Computed values

We ran vdW-DF-cx on CuHg<sub>2</sub>BSe<sub>3</sub>S (P1) (remark: doubtful: the gap is so narrow that the bands may be crossed or inverted) and found that its computed band gap is 0.09 eV.

We ran PBEsol on a thin film exposing the (110) face of TiPt<sub>2</sub>Al (≈8 Å thick, Al → In substitution at the outermost Al sites) and found that its density of states within about 0.2 eV of the Fermi level is 0.837 states/eV per atom, its spin polarisation near the Fermi level is 2.73 % and its largest spin moment on one atom is 0.192 μB.

When the point defect O<sub>N</sub> (site 2 of 3) in Zn<sub>3</sub>MoN<sub>4</sub> (Pmn2<sub>1</sub>) (site fraction 1/16) is calculated with PBEsol+DMFT, the largest lasting moment of a d shell in the paramagnet is 0.784 μB and the largest instantaneous moment of a d shell is 1.731 μB.

We ran Stillinger-Weber (force field) on ZnHgSe<sub>2</sub> (Cm) and found that its bulk modulus is 59 GPa.

We ran HSE06+D3 on a sheet of Sn2S3Te (C2/m) (1 layer) and found that its electron affinity is 5.09 eV.

Experiment gives bulk LaNbO4 (monoclinic fergusonite, C2/c) a band gap of 4.35 eV (powder, UV-vis diffuse reflectance). We ran HSE06 on tetragonal LaNbO<sub>4</sub> (101) (thickness t = 9.7 Å) and found that its computed band gap is 5.39 eV.

We ran HSE06 on Ti<sub>8</sub>CuNi<sub>2</sub>Pt (I4/mmm) and found that its density of states within about 0.4 eV of the Fermi level is 0.551 states/eV per atom and its energy of mixing from Ti4NiPt and Ti4CuNi in the P4/mmm structure is -7.944 meV/atom.

We ran PBEsol on the point defect Ni<sub>Mn</sub> in Heusler MnFe<sub>2</sub>Al (Fm-3m) (site fraction 1/8) (remark: not the ground state) and found that its substitution energy is 0.72 eV.

We ran r2SCAN on Ag substituting for Pd in MgPt5Pd2 (C2/m) (1 in 8) and found that its lattice constant a is 5.541 Å, its lattice constant b is 5.541 Å, its lattice constant c is 8.374 Å, its mean distance from the doped site to its 12 nearest neighbours is 2.808 Å and its change in volume per atom is 0.441 %.

When MgCd2ZnSe4 (P3m1) is calculated with HISS, the electron effective mass is 0.16 m_e.

We ran r2SCAN+D3(BJ) on the neutral point defect V<sub>Ga</sub> (site 2 of 2) in In<sub>5</sub>Ga<sub>2</sub>AlN<sub>8</sub> (P3m1) (48-atom simulation cell, with respect to the elemental phases) and found that its formation energy is 6.94 eV.

We ran SevenNet-0+D3(BJ) (machine-learned potential) on the neutral point defect Ga<sub>As</sub> (site 1 of 4) in Ga<sub>6</sub>AlAs<sub>7</sub> (C2) (56-atom simulation cell, with respect to the elemental phases) and found that its formation energy is 1.46 eV.